Calculated properties

[r²SCAN+rVV10] Sc6GaTe3S2 [C2/m]: formation energy from the elements = -1.50 eV/atom
[r²SCAN] alpha-quartz silica [P3121], no spin: formation energy from the elements = -3.02 eV/atom [measured: SiO2 (P3221): formation enthalpy = -910.6 kJ/mol (298.15 K, CODATA key value)]
[r²SCAN] K2B4O5(OH)4·H2O [P-1]: formation energy from the elements = -1.96 eV/atom
[r²SCAN] Hf4NbC5 [R-3m]: formation energy from the elements = -1.00 eV/atom
[r²SCAN] ZrPt2Cu [Pmmn]: formation energy from the elements = -0.90 eV/atom
[PBE0] HgTi8Sn7F48 [Fm-3m]: formation energy from the elements = -3.08 eV/atom
[r²SCAN+rVV10] Ba2SiTe2S2 [P21/m]: formation energy from the elements = -1.53 eV/atom
[r²SCAN] Zr5Ga6 [Cmmm]: formation energy from the elements = -0.69 eV/atom
[r²SCAN+rVV10] Ba3AlAs3 [Cmce]: formation energy from the elements = -1.29 eV/atom
[r²SCAN] Ca3Pt3Ga [Cmcm]: formation energy from the elements = -1.00 eV/atom
[r²SCAN] magnesium fluoride [Pbca]: formation energy from the elements = -3.76 eV/atom [measured: MgF2 (P42/mnm): formation enthalpy = -1124 kJ/mol (quoted CODATA key value)]
[PBE0] Cs2SnS3 [C2/m]: formation energy from the elements = -1.08 eV/atom